Within DFT-r2SCAN, Bi2MgO6 (space group Pnma) is found to have an incompressibility of 49 GPa.
Within RPBE, the (010) surface of Ir2Pd2Zr (space group Cmmm, #65) is found to have a ΔE_H (RPBE) of -0.11 eV, a RPBE adsorption energy of OH of 0.49 eV and a DFT-RPBE adsorption energy of atomic hydrogen minus that of OH of -0.61 eV.
CuS6Ti3 (space group R3m, #160) was studied in DFT-r2SCAN, where its ρ equals 3.56 g/cm³, its energy above the convex hull of competing phases equals 81 meV atom⁻¹, its E_coh equals 4.89 eV/atom and its density of states at the Fermi level equals 0.31 per eV per atom.
olivine-type CaGaO4Y (space group Pnma, #62) was studied in DFT-r2SCAN, where its magnetic moment per atom equals 0.0 μ_B/atom.
Mg6SeS5 (space group C2/m) was studied in DFT-r2SCAN, where its average volume per atom equals 18 Å3/atom.
CsSc3Ru2Sn (space group I4/mmm) was studied in DFT-r2SCAN, where its magnetic moment per atom equals 0.0 μ_B/atom.
Within r²SCAN+rVV10, Rh5Bi8 (space group C2/m) is found to have an E_f of -0.2 eV/atom.
B3GeNb2 (space group Cmcm, #63) was studied in DFT-r2SCAN, where its incompressibility equals 224 GPa.
Ag6F32GdNaO8V8 (space group P1, #1) was studied in DFT-HSE06, where its calculated band gap equals 0.9 eV.
The (110) surface of AlCoRuSi (space group P4mm, #99) was studied in RPA, on RPBE's structures, where its H adsorption energy (RPA) equals -0.50 eV.
InLaS4Sr (space group Pnma, #62) was studied in r²SCAN+rVV10, where its E_f equals -1.9 eV/atom.
In the lab, La2Mo3O12 (C2/c) shows a band gap of 3.6 eV (crystalline La2Mo3O12 with isolated MoO4 tetrahedra, powder, diffuse reflectance) and a density of 4.77 g/cm³ (289 K). Within DFT-HSE06, lanthanum(III) molybdate (La2Mo3O12) (space group C2/c, #15) is found to have a calculated direct band gap of 5.26 eV, a ρ of 4.82 g/cm³ and an energy above the convex hull of competing phases of 21 meV atom⁻¹.